Calculated properties

Calculations on the (1 0 0) surface of CdHg2Se5Zn2 in I-4m2 (d_slab = 4.2 Å) with hybrid DFT (HSE06) yield a calculated smallest direct gap of 2.311 eV. With DFT (r2SCAN), we obtain for the (1 0 0) surface of Cu2S3Sn in Cmc2_1 (d_slab = 11.4 Å) a calculated smallest direct gap of 0.518 eV. With HISS, we obtain for the (0 1 0) surface of Bi2Ca2Cd in Cmc2_1 (d_slab = 17.5 Å) a calculated smallest direct gap of 0.809 eV. Calculations on a sheet of ZrSnS4 in C2/m (1 layer) with TASK yield a calculated smallest direct gap of 2.357 eV. Calculations on the (10-10) surface of In6N3PAs2 in P31m (11.5 Å film) with r2SCAN+D4 yield a calculated smallest direct gap of 0.319 eV. With HSEsol, we obtain for GaIO6Pb in P312 a calculated smallest direct gap of 3.563 eV. With DFT (PBEsol), we obtain for the (0 1 0) surface of AlAs2Ga5P4 in Cm (d_slab = 5.8 Å) a calculated smallest direct gap of 0.502 eV. With vdW-DF, we obtain for Cd4STe4Zn in Imm2 a calculated smallest direct gap of 0.857 eV. Calculations on the (11-20) surface of In4P4SZn in R3m (d_slab = 4.1 Å) with SCAN+rVV10 yield a calculated smallest direct gap of 2.091 eV. Calculations on the (1 0 0) surface of InN6Sc2Y3 in C2/m (d_slab = 15.0 Å) with TM yield a calculated smallest direct gap of 0.329 eV. With hybrid DFT (HSE06), we obtain for BiBr6CsGe in P312 a calculated smallest direct gap of 3.548 eV. With HSE06+D3, we obtain for a 2D sheet of Se2Te in C2/m (layer count 4) a calculated smallest direct gap of 1.873 eV. Calculations on the (1 0 0) surface of Cs3FH2 in I4/mmm (d_slab = 10.8 Å) with hybrid DFT (HSE06) yield a calculated smallest direct gap of 2.709 eV. With PBEsol+D3(BJ), we obtain for the (1 0 0) surface of MgO2Zn in P-4m2 (d_slab = 8.1 Å) a calculated smallest direct gap of 1.929 eV. When MgO2Zn (alloy, P63mc) is measured, the band gap is 4.5 eV (film). With DFT (PBEsol), we obtain for the (100) surface of CdSn4Te5 in I4/m (9.8 Å film) (remark: doubtful: the gap is so narrow that the bands may be crossed or inverted) a calculated smallest direct gap of 0.649 eV. With N12-SX, we obtain for the (0 0 1) surface of KRbS in Pnma (d_slab = 9.4 Å) a calculated smallest direct gap of 2.324 eV. Calculations on the (1 0 0) surface of As4Cd2GeSn in I-4 (d_slab = 15.1 Å) with hybrid DFT (HSE06) yield a calculated smallest direct gap of 1.124 eV. Calculations on a 2D sheet of Hf4Se10Zr in C2/m (layer count 2) with r2SCAN+D3(BJ) yield a calculated smallest direct gap of 1.290 eV. With DFT-LDA, we obtain for the (0001) surface of CaO3Zr in R-3 (d_slab = 10.1 Å) (remark: doubtful: the pseudopotential, basis or grid may have caused an error) a calculated smallest direct gap of 4.341 eV. With HISS, we obtain for the (010) surface of BaNb2O6 in C2/m (7.8 Å film) a calculated smallest direct gap of 5.979 eV. Measurements on bulk BaNb2O6 (C2221) find a band gap of 3.84 eV (powder, diffuse reflectance). With DFT (r2SCAN), we obtain for the (0 0 1) surface of PbTe2 in Pnnm (d_slab = 9.5 Å) a calculated smallest direct gap of 0.859 eV. Calculations on the (11-20) surface of AlAs2B in R3m (d_slab = 3.7 Å) with hybrid DFT (HSE06) yield a calculated smallest direct gap of 1.841 eV. Calculations on the (0 1 0) surface of HgS2Zn in Pna2_1 (d_slab = 11.9 Å) with HSE12s yield a calculated smallest direct gap of 2.418 eV. With hybrid DFT (HSE06), we obtain for a (001) film of Pb3S2Br2 (about 8 Å thick (on the ordered crystal's own axes), with I for the outermost Br) a calculated smallest direct gap of 2.337 eV.